MgTe (R3m), +1% (0001) biaxial strain, out-of-plane dimension fixed
functional: hybrid DFT (HSE06)
theoretical min. direct gap: 3.136 eV
measured: unstrained MgTe (F-43m): band gap 3.6 eV